Simulation summary

Crystal, Space group, Case, Theory, Static refractive index in the independent-particle approximation, IPA birefringence Δn(0) in the static limit, measured
YAlO3 (yttrium orthoaluminate), R-3c, "gap: HSE06, wavelength: 589, thickness: 500", "r²SCAN with independent particles and HSE06's gap, at long wavelengths", 1.92, 0.045, "YAlO3 (Pnma): size of the birefringence 0.017 (single crystal, at 589 nm); YAlO3 (orthorhombic, Pnma): refractive index 1.938 (single crystal, at 589 nm, birefringent)"
Cd(IO3)2 (cadmium iodate), C2/c, "gap: HSE06, wavelength: 589, thickness: 500", "r²SCAN+rVV10 with independent particles and HSE06's gap, at long wavelengths", 2.13, 0.217, -
rock salt magnesium oxide, -, "gap: G0W0, wavelength: 589, thickness: 500", "r²SCAN with independent particles and G0W0's gap, at long wavelengths", 1.63, 0.000, refractive index 1.735 (at 589 nm)
Al2 Ca3 O12 Si3, Ia-3d, "gap: HSE06, wavelength: 589, thickness: 500", "r²SCAN+rVV10 with independent particles and HSE06's gap, at long wavelengths", 1.71, 0.000, "refractive index 1.735 (grossular garnet, natural mineral)"